Computed values

MnGeTe2 in R-3m
functional: r²SCAN
total magnetic moment per atom: 0.00 Bohr magnetons per atom

Si2P2S in Imm2
functional: r²SCAN
theoretical smallest valence-to-conduction band separation at the same k-point: 1.93 eV

Al2Ti3Si2O13 in P312
functional: r²SCAN
modulus of rigidity: 94 GPa
modulus of elasticity: 242 GPa

Tl3MoNF5 in P1, wavelength: 193
functional: HSE06 with independent particles
α_HSE06(193 nm): 70.74 per μm
independent-particle optical dielectric constant from the HSE06 band structure: 3.71
Abbe number νd calculated with HSE06 bands: 21.3

β-MoSi2 in P6222
functional: r²SCAN
V/N: 13.3 A^3/atom
observed: MoSi2 (I4/mmm): volume = 13.42 Å³/atom (diffraction)

Zr2TiGeO8 in I-4
functional: r2SCAN+rVV10
ΔHf: -3.24 eV/atom

Li6VSe4Br3 in R3, temperature: 300
functional: Boltzmann equation in the hybrid HSE06
mean phonon thermal conductivity at room temperature from Boltzmann transport with the HSE06 hybrid functional: 2.18 W/m·K
κL along the lowest-κ direction at room temperature (HSE06, BTE): 2.17 W/m·K
κL,max/κL,min at room temperature (HSE06, BTE): 1.02
mean fractional phonon linewidth ⟨Γ/ω⟩ at room temperature from HSE06: 3.3 %
fractional contribution of the wave-like channel to κph at room temperature (BTE, HSE06 force constants): 7.25 %

MgHgCd2S4 in I-42m
functional: HSE
theoretical smallest valence-to-conduction band separation at the same k-point: 2.18 eV

Cu6TiGeTa6O22 in R-3
functional: r2SCAN+U
theoretical E_gap: 1.68 eV

Cs3TlSb2 in C2/m
functional: r²SCAN
total magnetic moment per atom: 0.00 Bohr magnetons per atom

TiBeSi in P6_3/mmc, spin-orbit: if heavy
functional: phonons alone in r2SCAN, at 300 K
intrinsic (phonon-limited) resistivity ρ at room temperature: 13.24 micro-ohm cm
r2SCAN electron mean free path at room temperature, including any spin-orbit correction: 16.5 nm

(100)-oriented half-Heusler ZrNiSn surface, ISPIN = 1
functional: r²SCAN
surface energy: 1.97 J/m2

Sn3O4 in P42/mbc
functional: r²SCAN
density: 5.94 g/cm^3
ΔE vs. competing phases: 32 meV/atom
E_coh: 4.55 eV/atom

Cu2ZnTiS4 in I-4
functional: r²SCAN
density: 4.06 g/cm^3
ΔE vs. competing phases: 36 meV/atom
E_coh: 4.12 eV/atom

AlSi2P in R3m, carriers: electrons
functional: PBEsol, with HSE06's band energies
absolute value of the Seebeck coefficient S at n = 10¹⁸ cm⁻³ (n-type, same model): 440 μV/K
HSE06 electron DOS effective mass: 1.14 m0
valley factor for n-type carriers: 5.9

BeMoO4 in F-43m
functional: HSE
theoretical E_gap: 5.64 eV

TaNbO5 in Cc
functional: r²SCAN
V/N: 12.0 A^3/atom

(010)-oriented AgZn3 surface in Pmmn
functional: r²SCAN
surface energy: 0.88 J/m2

ZnIn8Pb2 in P4/mmm
functional: r²SCAN
total magnetic moment per atom: 0.00 Bohr magnetons per atom

HfAlAs in P4/nmm
functional: GGA-PBEsol
modulus of rigidity: 40 GPa
modulus of elasticity: 104 GPa

K2PdC2 in P-3m1
functional: r²SCAN
total magnetic moment per atom: 0.00 Bohr magnetons per atom

AgCuIn2S4 in R3m
functional: ensemble Monte Carlo (on r2SCAN's valleys corrected by HSE06)
remark: with imaginary phonons left out, with the atoms held under strain
electron drift mobility in the field direction from Monte Carlo simulation: 120 cm2/V·s
average electron energy at 100 kV/cm: 0.133 eV
transient electron drift velocity averaged over the initial 50 nm at 100 kV/cm: 0.91 10⁷ cm/s
electron drift velocity vd at E = 100 kV/cm: 0.91 10⁷ cm/s

CuBe2AlTe4 in I-4
functional: r2SCAN+rVV10
V/N: 24.7 A^3/atom

Sc7Ti4N12 in P-1, (21-3) surface
functional: r²SCAN
surface energy: 1.28 J/m2